{"compound": "monoclinic Fe2Co2BC", "space_group": "Pm", "system": "+3% uniaxial strain parallel to [100]", "method": "DFT-PBE", "magnetic moment per atom [μ_B/atom]": 0.74}
{"compound": "rhombohedral PbSnSSe", "space_group": "R3m", "system": "(0001) in-plane biaxial strain of +2%", "method": "DFT-PBEsol", "strain perpendicular to the (0001) plane [%]": -2.188}
{"compound": "monoclinic HfZrSiTa", "space_group": "Pm", "method": "PET-MAD-S 1.6 (machine-learned potential)", "formation energy from the elements [eV atom⁻¹]": -0.27}
{"compound": "rhombohedral Mg2FeNi3O8", "space_group": "R-3m", "method": "PBE+U", "magnetic moment per atom [μ_B/atom]": 0.57}
{"compound": "MnFe4Co3", "space_group": "Cmm2", "system": "-1.5% biaxial strain in the (001) plane", "method": "DFT-PBE", "magnetic moment per atom [μ_B/atom]": 2.07}
{"compound": "monoclinic CdNi3O4", "space_group": "C2/m", "system": "+2.25% shear, axes [100] and [001]", "method": "SevenNet-l3i5 (machine-learned potential)", "strain energy Es [meV atom⁻¹]": 0.844, "shear stress component [GPa]": 1.182}
{"compound": "C15 ZrMo2", "system": "(001) in-plane biaxial strain of -0.8%", "method": "DFT-PBEsol", "remark": "without LO-TO splitting", "highest-frequency Γ mode without LO–TO splitting [cm⁻¹]": 338}
{"compound": "monoclinic Li2ScAsS4", "space_group": "C2/m", "method": "DFT-PBEsol", "hole eff. mass (directional harmonic avg.) [m_e]": 0.730}
{"compound": "WO3", "space_group": "Pm-3m", "method": "DFT-PBE", "remark": "doubtful", "hole eff. mass (directional harmonic avg.) [m_e]": 1.721}
{"compound": "Rb3Ag3Bi2", "space_group": "P-6m2", "method": "PET-OMAD-S (machine-learned potential)", "mean atomic volume [Å³/atom]": 34.0}
{"compound": "monoclinic ordered Ta1.5Nb1.5CN2", "space_group": "Pm", "system": "(010) in-plane biaxial strain of -1%", "method": "DFT-PBE", "mean atomic volume [Å³/atom]": 11.6}
{"compound": "trigonal TaNbWC3", "space_group": "P3m1", "method": "PET-OMat-S (machine-learned potential)", "elastic stiffness c44 [GPa]": 208.7, "isotropic Poisson ratio (VRH)": 0.285, "longitudinal sound velocity vl (polycrystalline) [km s⁻¹]": 6.634, "polycrystalline transverse sound velocity [km s⁻¹]": 3.636, "Debye temperature derived from elastic moduli [K]": 541.9}
{"compound": "cubic LiPt2Sn", "space_group": "Fm-3m", "method": "DFT-r2SCAN", "mean atomic volume [Å³/atom]": 15.6}
{"compound": "tetragonal CuIn4", "space_group": "I4/mmm", "system": "+1.5% uniaxial strain parallel to [100]", "method": "RPBE", "density of states within about 0.2 eV of the Fermi energy [states/eV per atom]": 0.383}
{"compound": "Sr2NbTiO6", "space_group": "P4/mmm", "system": "+1% biaxial strain in the (001) plane", "method": "DFT-PBEsol", "density of states within about 0.2 eV of the Fermi energy [states/eV per atom]": 0.214, "strain energy Es [meV atom⁻¹]": 3.030, "average in-plane stress (tensile positive) [GPa]": 3.849}
{"compound": "wurtzite GaAs", "space_group": "P63mc", "method": "DFT (LDA)", "mean atomic volume [Å³/atom]": 22.2, "lab value": "GaAs (F-43m): volume = 22.59 Å³/atom (diffraction)"}